Computed values

At the DFT-PBEsol level, LiPtTi4 (P4/mmm) shows a formation energy per atom of -0.2 eV/atom.
According to DFT-PBEsol, aluminum orthoarsenate (Cmmm) has a formation energy per atom of -2.1 eV/atom. Experimentally, AlAsO4 (P3121) has a formation enthalpy of -1431.1 kJ/mol (298.15 K).
According to DFT (LDA), AlGa2BSb4 (P3m1) has a formation energy per atom of 0.1 eV/atom.
According to rSCAN, HfRb2Cl4Br2 (I4/m) (remark: doubtful: it includes the strain energy of another functional's geometry) has a formation energy per atom of -2.2 eV/atom.
According to DFT (r2SCAN), RbLiCdO2 (P3m1) has a formation energy per atom of -1.5 eV/atom.
At the PET-OMAD-S (machine-learned potential) level, In2AlGaNAs3 (Pmm2) shows a formation energy per atom of -0.1 eV/atom.
At the PET-OMAD-S+D3(BJ) (machine-learned potential) level, TlSr2RbI6 (R3) shows a formation energy per atom of -1.7 eV/atom.
According to r2SCAN+rVV10, PdPtGe2S4Se2 (Cm) has a formation energy per atom of -0.4 eV/atom.
At the BEEF-vdW level, InPdPtY (F-43m) shows a formation energy per atom of -0.9 eV/atom.
At the r2SCAN+D3(BJ) level, SiSe2 (I4/mcm) shows a formation energy per atom of -0.5 eV/atom. In the lab, SiSe2 (Ibam) shows a formation enthalpy of -180 kJ/mol (298 K, thermochemical tables).
At the MACE-MPA-0 (machine-learned potential) level, Al3CuNi2 (P-3m1) shows a formation energy per atom of -0.5 eV/atom.
According to DFT (LDA), Zn2CdSe2S (Cc) (remark: doubtful: it includes the strain energy of another functional's geometry) has a formation energy per atom of -0.7 eV/atom.
According to DFT-PBEsol, GaSc2N3 (C2/m) has a formation energy per atom of -1.4 eV/atom.
At the MACE-MPA-0 (machine-learned potential) level, Rh2BaGe2 (I4/mmm) shows a formation energy per atom of -0.8 eV/atom.
At the TM level, ordered In0.8Ga0.2N (R3m) shows a formation energy per atom of 0.0 eV/atom.
At the optB86b-vdW level, Ca2La4Sn2PN (I4/mmm) (remark: doubtful: it includes the strain energy of another functional's geometry) shows a formation energy per atom of -1.0 eV/atom.
According to DFT (r2SCAN), CaZn2H3O3F3 (Cm) has a formation energy per atom of -2.1 eV/atom.
According to PET-MAD-S 1.6 (machine-learned potential), Cs2SI4Br2 (I4/mmm) has a formation energy per atom of -1.0 eV/atom.
At the DFT-PBEsol level, Al2BaSe2Te2 (Cccm) shows a formation energy per atom of -1.1 eV/atom.
According to AM05, CaAl2Te4 (Cccm) (remark: doubtful: it includes the strain energy of another functional's geometry) has a formation energy per atom of -0.7 eV/atom.
According to DFT (LDA), InHg2AgSe4 (I-42m) has a formation energy per atom of -0.3 eV/atom.
At the PET-OMAD-S (machine-learned potential) level, SrLi4P2 (R-3m) shows a formation energy per atom of -0.9 eV/atom.
According to hybrid DFT (HSE06), Cu3W4 (P6/mmm) (remark: doubtful: it includes the strain energy of another functional's geometry) has a formation energy per atom of 0.4 eV/atom.
At the DFT (r2SCAN) level, Ni4GaAlSn2 (Pmmm) shows a formation energy per atom of -0.2 eV/atom.
According to SCAN+rVV10, Mg2Cd3SeS4 (Cm) (remark: doubtful: it includes the strain energy of another functional's geometry) has a formation energy per atom of -1.1 eV/atom.
At the DFT-PBEsol level, CoVSi (P63mc) shows a formation energy per atom of -0.6 eV/atom.
At the hybrid DFT (HSE06) level, Rh2Ti2AsP (P-4m2) shows a formation energy per atom of -1.2 eV/atom.
At the DFT (r2SCAN) level, HgMg4STe4 (R3m) shows a formation energy per atom of -1.0 eV/atom.
At the SCAN level, cesium hexafluorotitanate(IV) (Fm-3m) shows a formation energy per atom of -3.6 eV/atom.
According to DFT (LDA), AgAlSSe (Pm) (remark: doubtful: it includes the strain energy of another functional's geometry) has a formation energy per atom of -0.5 eV/atom.
According to MACE-MPA-0 (machine-learned potential), PdTl2Cl3Br (Amm2) has a formation energy per atom of -0.9 eV/atom.
At the DFT (r2SCAN) level, K2SnCd2Te4 (C2/m) shows a formation energy per atom of -0.7 eV/atom.